compound, symmetry, case, experiment, theory, remark, result
WSeTe, -, ultrathin sheet, -, PET-OMAD-S (machine-learned potential), -, lowest optical phonon frequency at Γ (imaginary shown as negative) 137.3 cm⁻¹
K5AgS3, P-62m, "under biaxial strain of +3% in the (0001) plane, other dimensions fixed", -, PBEsol, -, lowest optical phonon frequency at Γ (imaginary shown as negative) 48.67 cm⁻¹
TaAl3, Pm-3m, -, -, PBE, without LO-TO splitting, top zone-centre optical mode 327 cm⁻¹
LaCuOS, P4/nmm, "biaxial ε∥ = +1%, (110) plane", -, PBE, doubtful, CBM effective mass 0.68 m0
ZrNb3C4, R-3m, "biaxial ε∥ = -1%, (0001) plane", -, PBEsol, -, density of states within about 0.2 eV of the Fermi energy 0.316 states/eV per atom; strain energy 4.338 meV/atom; mean in-plane stress (negative in compression) -5.988 GPa
MoP, P-6m2, -1% biaxial strain in the (10-10) plane, unstrained MoP (P-6m2): volume 14.35 Å³/atom (diffraction), r2SCAN, -, atomic volume 14.3 Å³ per atom
hexagonal LiI, -, -, -, PBE+D3, -, CBM effective mass 0.34 m0
ordered Zn0.5Cd0.5Ga2Se4, C2, -, -, r2SCAN, -, calculated energy gap 1.93 eV